Simulation summary

Within WC, rocksalt barium telluride is found to have a calculated lowest direct bandgap of 1.760 eV.
In the lab, SiO2 (P42/mnm) at ambient pressure shows an optical gap of 8.75 eV (single crystal, 290 K, optical absorption threshold). Within GGA-PBE, β-cristobalite silica in I-42d (at 2 GPa) is found to have a calculated lowest direct bandgap of 6.712 eV.
AlBN₂ in P3m1 (+1.2% (10-10) biaxial strain) was studied in GGA-PBEsol, where its calculated lowest direct bandgap equals 4.746 eV.
Within PBEsol+D3(BJ), InAl₂P₃ in Imm2 (fixed GaAl₂P₃ cell) is found to have a calculated lowest direct bandgap of 1.360 eV.
When CuBr (F-43m) is measured, the band gap is 3.08 eV (γ, cubic, direct, at low temperature). Within r²SCAN, γ-CuBr in F-43m is found to have a calculated lowest direct bandgap of 0.895 eV.
Experimentally, AlF3 (R-3c) has a band gap of 11.0 eV (approximate value). rhombohedral aluminum fluoride was studied in BLYP, where its calculated lowest direct bandgap equals 7.284 eV.
O3-NaScO₂ in R-3m ((0001) plane strained biaxially by +2%, remaining dimensions unchanged) was studied in GGA-PBEsol, where its calculated lowest direct bandgap equals 4.629 eV.
Within HSE06@PBE, germanium carbide in R-3m (under uniaxial strain of +1.2% in the [0001] direction) is found to have a calculated lowest direct bandgap of 2.732 eV.
As measured, unstrained BaS (NaCl type, Fm-3m) has a smallest direct gap of 3.94 eV (single crystal, 2 K, direct gap at X point). rock-salt BaS in Fm-3m (+1.5% biaxial strain in the (111) plane) was studied in GW (G0W0 from PBE), where its calculated lowest direct bandgap equals 3.596 eV.
Within AM05, AlPSe₄ in I-4 is found to have a calculated lowest direct bandgap of 1.539 eV.
Within HSE, brucite MgH₂O₂ in P-3m1 (under uniaxial strain of +0.5% in the [11-20] direction) is found to have a calculated lowest direct bandgap of 6.384 eV.
InGaAl₂N₄ in I-4 was studied in PBE0@PBE, where its calculated lowest direct bandgap equals 3.899 eV.